DFT-LDA gives MnSiO3 clinopyroxene a G (polycrystalline average) of 38.2 GPa, an orientation-averaged Young's modulus of 100 GPa, an isotropic Poisson's ratio of 0.310, an elastic stiffness constant C11 of 127 GPa, an elastic stiffness constant C12 of 54.2 GPa and an elastic stiffness constant C13 of 70.1 GPa.
SCAN predicts that rock-salt KCl (Fm-3m) has an a-axis length of 6.246 Å. Experimentally, KCl (Fm-3m) has a = 6.28 Å (298 K, x-ray diffraction).
r²SCAN0 gives GdPt (Pnma) a spin moment of gadolinium of 7.11 Bohr magnetons.
optB88-vdW predicts that helvite (Be3Mn4Si3O12S) (remark: in its own antiferromagnetic order) has a net magnetization of 0.00 μB/atom.
HSEsol predicts that tetragonal Tl2CdSnSe4 (I-42m, No. 121) has a V/N of 27.4 A^3/atom.
revTPSS predicts that Ni2Si (Pnma) has a formation energy of -0.63 eV atom⁻¹. Measurements on it find a formation enthalpy of -33.5 kcal/mol (298 K, listed as formation energy).
revPBE+D3 predicts that wolframite-type MnMoO4 (P2/c, No. 13) (remark: D3 may have made this false) has a formation energy of -1.81 eV atom⁻¹. Measurements on MnMoO4 (C2/m) find a formation enthalpy of -284.8 kcal/mol (298 K, solution calorimetry).
RPBE predicts that tetragonal KO2 has a formation energy of -0.77 eV atom⁻¹. As measured, KO2 (I4/mmm) has a formation enthalpy of -0.985 eV/atom (298 K).
r²SCANh gives monoclinic Bi2CdS4 (C2/m, No. 12) a calculated E_gap of 2.23 eV.
PET-OMat (a learned potential that was trained on PBE), at its own relaxed structure and not DFT's predicts that gamma-CuTi-type ZrAg has a V/N of 20.3 A^3/atom. Experimentally, ZrAg (P4/nmm) has a volume of 19.85 Å³/atom (diffraction).
HSEsol predicts that scheelite-type CaMoO4 (I41/a, No. 88) (remark: of the electrons alone, at long wavelengths) has an index of refraction of 1.90 and a birefringence δ of 0.00436. In the lab, it shows a refractive index of 1.974 (powellite, tetragonal, at 589 nm) and a size of the birefringence of 0.011 (powellite, at 589 nm).
optB86b-vdW gives gamma′-Ni3Al (Pm-3m, No. 221) a net magnetization of 0.18 μB/atom. In experiments on it, the saturation moment per atom is 0.0563 μB (magnetization measurement).